Computed values

Calculations on Ga₄Ge₂As₄H₅BrCl₄ (P3m1) (gap: HSE06, wavelength: 589, thickness: 500) with r2SCAN with spin-orbit coupling, by independent particles and with the shift to HSE06's gap (remark: rough) yield an absorption coefficient at 589 nm with SOC of 1.61 per μm.
Calculations on La3Ti2Ge2Si2N11 (Pba2) with r2SCAN meta-GGA yield a mean atomic volume of 14.1 Å^3/atom.
With r2SCAN meta-GGA, we obtain for TiVH₃ (R3m) a formation energy per atom of -0.36 eV atom⁻¹.
Calculations on KMg₂BiSe (Cmcm) with r2SCAN+rVV10 yield a formation energy per atom of -0.94 eV atom⁻¹.
Calculations on Hg(IO₃)₂ (Pca2₁) with an optimally tuned hybrid with spin-orbit coupling yield a calculated bandgap of 4.40 eV.
With r2SCAN+U, we obtain for the (110) surface of Cu2Si2O5 (I4/mmm) a surface energy γ of 0.11 J/m^2.
Calculations on Lu₂GeI₂ (R3̄m) (temperature: 300) with derived from AMSET without the carriers' screening of phonons (r2SCAN's bands fitted to HSE06's, with spin-orbit coupling), and from the phonons' Boltzmann equation (r2SCAN+D4) yield a figure of merit zT at 900 K and optimal electron doping, with κ_l scaled from its 300 K value of 1.20.
With HSE06+D3, we obtain for zinc-blende AlSb (remark: without LO-TO splitting) a highest phonon wavenumber at q = 0 (without LO–TO splitting) of 334 cm-1. Experiment gives AlSb (F-43m) a highest zone-centre phonon of 319 cm⁻¹ (infrared reststrahlen reflectivity).
Calculations on Sb₆Te₁₃ (P3̄m1) (element: Te) with r2SCAN, with a core hole yield a mean Te 3d5/2 core-level binding energy from core-hole calculations of 572.32 eV and a ΔE_B of Te 3d5/2 (max − min over sites) of 2.15 eV.
With r2SCAN+rVV10, we obtain for CuPd3O4 (Pnnm) a density ρ of 7.78 g cm⁻³, an energy above the convex hull of competing phases of 4 meV atom⁻¹ and a crystal binding energy relative to isolated atoms of 4.27 eV atom⁻¹.
Calculations on α-PbO₂ with r2SCAN+rVV10 yield a density ρ of 9.79 g cm⁻³, an energy above the convex hull of competing phases of -57 meV atom⁻¹, a crystal binding energy relative to isolated atoms of 3.96 eV atom⁻¹ and a total DOS at the Fermi energy of 0.02 per eV per atom. In experiments on it, the density is 9.8 g/cm³ (α, columbite, X-ray density). In experiments on PbO2 (P42/mnm), the cohesive energy is 3.34 eV per atom (heats of formation).
With a model fitted to full electron-phonon transport (PBEsol, on bands fitted to HSE06's, with spin-orbit coupling), we obtain for Y₂TeS₂ (P3̄m1) (carriers: holes) a maximum p-type power factor (direction-averaged, from a model fitted to full matrix elements) of 2.8 μW/(cm K²).